- CrMn2AlB4 (space group Pmmm): HSE06 hybrid DFT formation energy from the elements 0.10 eV/atom
- sigma-AlTa₂ (space group P4₂/mnm), -1.2% equibiaxial strain in (001): r2SCAN meta-GGA V/N 16.7 Å³ per atom
- ZrPbO₃ (space group I4/m), at 5 GPa: r2SCAN meta-GGA V/N 15.5 Å³ per atom [measured: ZrPbO3 (Pbam) at ambient pressure: volume 14.27 Å³/atom (100 K, diffraction)]
- Sc₂Ba₂S₅ (space group Ima2), keeping the Ba₂Lu₂S₅ lattice: WC calculated direct gap Eg,dir 1.477 eV